1. C4H4FN3O in P2_1/c, no. 14, at 2 GPa: r²SCAN+D3(BJ) mean atomic volume 8.4 Å³/atom [measured: C4H4FN3O (P21/c) at ambient pressure: volume 9.46 Å³/atom (150 K, diffraction)]
2. V3MoGe8 in Immm: r2SCAN mean atomic volume 14.6 Å³/atom
3. Ca3 P2 in P6_3/mmc, no. 194: PBEsol mean atomic volume 29.9 Å³/atom
4. Ir1 Ti7 in Fm-3m, no. 225: rMS-RPBEl mean atomic volume 16.6 Å³/atom
5. O2 Te1 in Ima2, no. 46: r2SCAN mean atomic volume 16.8 Å³/atom [measured: O2 Te1 (P41212): volume 14.66 Å³/atom (diffraction)]
6. Cu4ScInAl2S4Se4 in C2: PBEsol mean atomic volume 20.8 Å³/atom
7. Lu1 N1 O1 V1 in P4/mmm, no. 123: PET-OMat-S (machine-learned potential) mean atomic volume 12.1 Å³/atom
8. C10H12Br2CuN4O2 in P-1, at 4 GPa: r²SCAN+D3(BJ)-ATM mean atomic volume 9.0 Å³/atom [measured: C10H12Br2CuN4O2 (P-1) at ambient pressure: volume 10.84 Å³/atom (123 K, diffraction)]